At the r2SCAN+D3(BJ) level, TiZrPtS6 in P3m1 (remark: without LO-TO splitting) shows a highest zone-center phonon of 375 cm⁻¹. At the DFT (r2SCAN) level, InCdVBr6 in P312 (on the lattice of InMnVBr6) (remark: without LO-TO splitting) shows a highest zone-center phonon of 215 cm⁻¹. At the DFT (PBEsol) level, ordered Mg0.25Zn0.75Te in Pm (remark: without LO-TO splitting) shows a highest zone-center phonon of 269 cm⁻¹. At the DFT-LDA level, AgInC4N4 in P-43m (remark: without LO-TO splitting) shows a highest zone-center phonon of 2258 cm⁻¹. At the PET-OMat-S (machine-learned potential) level, Ti2CuGe in P4/mmm ((001)-plane biaxial strain: +1%, cell clamped out of plane) (remark: without LO-TO splitting) shows a highest zone-center phonon of 301 cm⁻¹. According to DFT (r2SCAN), GaN in R3m (using the AlN cell parameters) (remark: without LO-TO splitting) has a highest zone-center phonon of 800 cm⁻¹. Experiment gives unstrained GaN (F-43m) a highest zone-centre phonon of 552 cm⁻¹. According to MACE-MPA-0 (machine-learned potential), LaHf2Zn3In6 in C2/m (remark: without LO-TO splitting) has a highest zone-center phonon of 190 cm⁻¹. At the vdW-DF-C09 level, Sr3AlO in Pm-3m (remark: without LO-TO splitting) shows a highest zone-center phonon of 247 cm⁻¹. At the DFT (PBEsol) level, MgZr2Au3 in P4/mmm (using the MgTi2Au3 cell parameters) (remark: without LO-TO splitting) shows a highest zone-center phonon of 306 cm⁻¹. According to DFT (PBEsol), B2NAs in P-4m2 (uniaxial [001] strain of -1.6%) (remark: without LO-TO splitting) has a highest zone-center phonon of 843 cm⁻¹. At the DFT (PBEsol) level, ordered PtSe0.5S0.5 in Fmmm (remark: without LO-TO splitting) shows a highest zone-center phonon of 400 cm⁻¹. At the DFT (PBEsol) level, ordered Sc0.5Al0.5N in P-4m2 (+1% isotropic strain within the (001) plane) (remark: without LO-TO splitting) shows a highest zone-center phonon of 640 cm⁻¹. According to MACE-MPA-0 (machine-learned potential), Sc3As2Bi in P-3m1 (remark: without LO-TO splitting) has a highest zone-center phonon of 236 cm⁻¹. According to PET-OMAD-S (machine-learned potential), B2AsBi in P-4m2 (remark: without LO-TO splitting) has a highest zone-center phonon of 616 cm⁻¹. At the hybrid DFT (HSE06) level, Li2InAlSeS3 in P1 (remark: without LO-TO splitting) shows a highest zone-center phonon of 432 cm⁻¹. At the DFT (PBEsol) level, rutile-type RuO2 (-1.5% isotropic strain within the (001) plane) (remark: without LO-TO splitting) shows a highest zone-center phonon of 753 cm⁻¹. In the lab, unstrained RuO2 (rutile, P42/mnm) shows a highest zone-centre phonon of 716 cm⁻¹ (single crystal, B2g, highest of Raman-active modes only, Raman scattering). At the vdW-DF3-opt1 level, AuGe in P63/mmc (remark: without LO-TO splitting) shows a highest zone-center phonon of 157 cm⁻¹. According to AM05, Mg2AgGaTe4 in I-42m (remark: without LO-TO splitting) has a highest zone-center phonon of 269 cm⁻¹. At the DFT (r2SCAN) level, Eu2PdCuP2 in P-6m2 (remark: without LO-TO splitting) shows a highest zone-center phonon of 320 cm⁻¹. According to PET-MAD-S 1.6 (machine-learned potential), CdHg5S2Se4 in P1 (+0.5% isotropic strain within the (001) plane) (remark: without LO-TO splitting) has a highest zone-center phonon of 254 cm⁻¹. At the PET-OMAD-S (machine-learned potential) level, Na2SnZrSe4 in P2/m (remark: without LO-TO splitting) shows a highest zone-center phonon of 219 cm⁻¹. According to DFT (PBEsol), AuPt2Zn in I-4m2 (-3% isotropic strain within the (001) plane) (remark: without LO-TO splitting) has a highest zone-center phonon of 183 cm⁻¹. According to DFT (PBEsol), calcite CaCO3 in R-3c (remark: without LO-TO splitting) has a highest zone-center phonon of 1432 cm⁻¹. Measurements on CaCO3 (calcite, R-3c) find a highest zone-centre phonon of 1440 cm⁻¹ (powder, film, micro-Raman). At the PET-OMAD-S+D3(BJ) (machine-learned potential) level, Ag3AsS4 in Pmn2_1 (remark: without LO-TO splitting) shows a highest zone-center phonon of 388 cm⁻¹. At the DFT (PBEsol) level, ScVO4 in P2/c (remark: without LO-TO splitting) shows a highest zone-center phonon of 847 cm⁻¹. When ScVO4 (I41/a) is measured, the highest zone-centre phonon is 826.1 cm⁻¹ (powder, Raman). According to DFT (r2SCAN), Li2H4O2BrI in Pmm2 (+1% uniaxial strain along [001]) (remark: without LO-TO splitting) has a highest zone-center phonon of 3608 cm⁻¹. At the GFN1-xTB (tight binding) level, ordered PbSe0.5Te0.5 in P4/nmm (+1.6% isotropic strain within the (001) plane) (remark: without LO-TO splitting) shows a highest zone-center phonon of 169 cm⁻¹. At the DFT-LDA level, TiSiO4 in Cmmm (remark: without LO-TO splitting) shows a highest zone-center phonon of 868 cm⁻¹. According to PET-OMat-S (machine-learned potential), Ta3Nb4 in I4/mmm (remark: without LO-TO splitting) has a highest zone-center phonon of 192 cm⁻¹. According to DFT (PBEsol), LiSrSb in P6_3/mmc (remark: without LO-TO splitting) has a highest zone-center phonon of 372 cm⁻¹. According to DFT (PBEsol), MgSn2O5 in Cmcm (remark: without LO-TO splitting) has a highest zone-center phonon of 729 cm⁻¹. According to PET-OMat-S (machine-learned potential), Ta4NiIr7 in C2/m ((001)-plane biaxial strain: +2%, cell clamped out of plane) (remark: without LO-TO splitting) has a highest zone-center phonon of 179 cm⁻¹.